As3 Cl1 Se1 (#157) was studied in r2SCAN+rVV10, where its cell volume per atom equals 27.3 Å³/atom.

Bi3 Cs2 Na1 (#194) was studied in r2SCAN+rVV10, where its cell volume per atom equals 39.0 Å³/atom.

Within r2SCAN, Cl3 Na1 Sc1 (#70) is found to have a cell volume per atom of 23.4 Å³/atom.

Within r2SCAN+U, RbMnBr3 (rubidium manganese bromide) (#194) is found to have a cell volume per atom of 32.1 Å³/atom. Measurements on RbMnBr3 (P63/mmc) find a volume of 31.43 Å³/atom (diffraction).

BeAlAsTe (Pca21) was studied in r2SCAN+rVV10, where its cell volume per atom equals 22.6 Å³/atom.

KLiMoO4 (lithium potassium molybdate) (#9) was studied in r2SCAN, where its cell volume per atom equals 16.9 Å³/atom.

F6 Li2 Mn1 V1 (#146) was studied in r2SCAN+U, where its cell volume per atom equals 11.0 Å³/atom.

B1 In1 Mg2 O5 (#36) was studied in r2SCAN, where its cell volume per atom equals 10.3 Å³/atom.

Within r2SCAN+rVV10, F39 K35 (#139) is found to have a cell volume per atom of 18.3 Å³/atom.

Within HSE06, Li2 Na1 Sb2 Y1 (#194) is found to have a cell volume per atom of 25.0 Å³/atom.

Ag1 Nd1 Se2 (#113) was studied in r2SCAN+rVV10, where its cell volume per atom equals 26.2 Å³/atom.

Within r2SCAN+U, Mn2CrO6 (P1) is found to have a cell volume per atom of 9.8 Å³/atom.

Within PBE, VCr2Os2 (I4/mmm) is found to have a cell volume per atom of 13.1 Å³/atom.

Al1 Ir1 Y1 (#62) was studied in r2SCAN, where its cell volume per atom equals 19.1 Å³/atom.

Within r2SCAN+rVV10, Ba1 K4 P2 (#166) is found to have a cell volume per atom of 32.5 Å³/atom.

Within r2SCAN, TaRhSi (Pnma) is found to have a cell volume per atom of 14.5 Å³/atom. As measured, it has a volume of 14.51 Å³/atom (diffraction).

Cr1 Mg1 O2 (#53) was studied in r2SCAN+U, where its cell volume per atom equals 11.3 Å³/atom.

Al1 C2 K1 O6 (#148) was studied in PBE, where its cell volume per atom equals 11.9 Å³/atom.

Within PBE, α-sodium thioantimonate is found to have a cell volume per atom of 24.1 Å³/atom. In experiments on it, the volume is 23.39 Å³/atom (diffraction).

Ni1 Si1 Te1 (#166) was studied in r2SCAN+rVV10, where its cell volume per atom equals 18.1 Å³/atom.

Within PBE, wurtzite-derived Zn2PN3 is found to have a cell volume per atom of 10.8 Å³/atom.

Al7 In1 La3 Sr1 (#160) was studied in r2SCAN, where its cell volume per atom equals 23.2 Å³/atom.

Within PBE, Ag2Te (silver telluride) (#164) is found to have a cell volume per atom of 61.7 Å³/atom. In the lab, Ag2Te (P21/c) shows a volume of 22.61 Å³/atom (diffraction).

Mg1 Na2 O4 Si1 (#7) was studied in PBE, where its cell volume per atom equals 13.1 Å³/atom. Experimentally, it has a volume of 12.65 Å³/atom (diffraction).

Ba1 O6 Os2 (#162) (no spin) was studied in r2SCAN, where its cell volume per atom equals 15.1 Å³/atom.

Within PBEsol, Be1 C1 F1 Sc1 (#166) is found to have a cell volume per atom of 10.7 Å³/atom.

Within r2SCAN, O8 Pt3 V1 (#12) is found to have a cell volume per atom of 10.6 Å³/atom.

Within PBE, Fe1 Ni1 Si2 (#4) is found to have a cell volume per atom of 11.1 Å³/atom.

Be3Al2Si6O18 (P6/mcc) was studied in r2SCAN, where its cell volume per atom equals 11.7 Å³/atom. As measured, it has a volume of 11.64 Å³/atom (diffraction).

Within r2SCAN, Co2 In1 Lu1 O6 (#31) (no spin) is found to have a cell volume per atom of 9.8 Å³/atom.

As3 Be2 Sb1 Sr2 (#8) was studied in r2SCAN, where its cell volume per atom equals 22.3 Å³/atom.

C5N3Cl3 (Cmcm) was studied in r2SCAN+D4, where its cell volume per atom equals 17.9 Å³/atom.